MnCo4Ru [Amm2] was studied in PBEsol (remark: doubtful), where its average volume per atom equals 11 Å3/atom.

RbCsGeCl3Br [Amm2] was studied in GAM, where its average volume per atom equals 36 Å3/atom.

GaCuAu4 [Cmmm] was studied in PBEsol, where its average volume per atom equals 16 Å3/atom.

InNi2Zr2Sb [I-42d] was studied in r²SCAN, where its average volume per atom equals 19 Å3/atom.

Within PET-OMat-S (machine-learned potential), Sn4Co3 [R-3m] is found to have an average volume per atom of 19 Å3/atom.

Mo2Se3Te [P-1] was studied in HSE06+D3(BJ), where its average volume per atom equals 20 Å3/atom.

Within PET-OMat-S (machine-learned potential), CoFeN2 [P-4m2] is found to have an average volume per atom of 10 Å3/atom.

Within r2SCAN+SOC, NbW2 [P-3m1] is found to have an average volume per atom of 16 Å3/atom.

Within r²SCAN, Bi4Pd8Ag3Y [I4/mmm] is found to have an average volume per atom of 19 Å3/atom.

Within PBEsol, Cd2Zn2STe3 [Cmm2] is found to have an average volume per atom of 29 Å3/atom.

anti-CdI2-type Ta2C was studied in HSE06, where its average volume per atom equals 14 Å3/atom. In experiments on it, the volume is 13.77 Å³/atom (293 K, diffraction).

TiZr2Se3Te3 [Cm] was studied in r2SCAN+rVV10, where its average volume per atom equals 27 Å3/atom.

Within PBEsol, Al2RhTa [P4/mmm] is found to have an average volume per atom of 15 Å3/atom.

Within r²SCAN, AlGa2La4 [R-3m] is found to have an average volume per atom of 30 Å3/atom.

Mg2GeO4 [P-3m1] was studied in PBEsol, where its average volume per atom equals 11 Å3/atom. Experiment gives Mg2GeO4 (Fd-3m) a volume of 10.01 Å³/atom (diffraction).

Within r²SCAN, PbCo2Ir2GeO12 [P31m] is found to have an average volume per atom of 10 Å3/atom.